Calculated properties

tetragonal BaHgAsH (P4/nmm), (001) biaxial strain, ε = -1.5% by PET-MAD-S 1.6 (machine-learned potential) (remark: without LO-TO splitting) => highest zone-center phonon 759 cm⁻¹
monoclinic Cu2CdSnSSe3 (Cm) by r2SCAN (remark: without LO-TO splitting) => highest zone-center phonon 310 cm⁻¹
trigonal BaScPd2Ga2 (P-3m1) by PET-MAD-S 1.6 (machine-learned potential) (remark: without LO-TO splitting) => highest zone-center phonon 208 cm⁻¹
trigonal MgZn2As2 (P-3m1), fixed MgZn2P2 cell by SevenNet-l3i5 (machine-learned potential) (remark: without LO-TO splitting) => highest zone-center phonon 226 cm⁻¹
cubic LaNi4Cu (F-43m) by r2SCAN (remark: without LO-TO splitting) => highest zone-center phonon 297 cm⁻¹
HfZrCS (P-6m2) by PET-OMAD-S (machine-learned potential) (remark: without LO-TO splitting) => highest zone-center phonon 590 cm⁻¹
cubic Ge5Si3 (P-43m) by PBEsol (remark: without LO-TO splitting) => highest zone-center phonon 400 cm⁻¹
monoclinic Cs2SrMg2S4 (C2/m) by r2SCAN (remark: without LO-TO splitting) => highest zone-center phonon 391 cm⁻¹
tetragonal MgHgSe2 (P-4m2), (001) biaxial strain, ε = +2.4% by WC (remark: without LO-TO splitting) => highest zone-center phonon 276 cm⁻¹
trigonal Mg2Pd3Ga (P-3m1) by PET-OMAD-S (machine-learned potential) (remark: without LO-TO splitting) => highest zone-center phonon 297 cm⁻¹
rhombohedral NaSr2O6I (R-3) by SevenNet-l3i5+D3(BJ) (machine-learned potential) (remark: without LO-TO splitting) => highest zone-center phonon 696 cm⁻¹; vs lab value: NaSr2O6I (P21/c): highest zone-centre phonon 722 cm⁻¹ (powder, Raman)
cubic TiCo3B (Pm-3m) by r2SCAN (remark: without LO-TO splitting) => highest zone-center phonon 745 cm⁻¹